ordered Mg0.25Cd0.75O (#65) | r²SCAN | volume 12.2 Å³ per atom
Al1 Na1 Se2 (#140) | r²SCAN | volume 23.1 Å³ per atom; vs measured: Al1 Na1 Se2 (C2/c): volume = 24.88 Å³/atom (diffraction)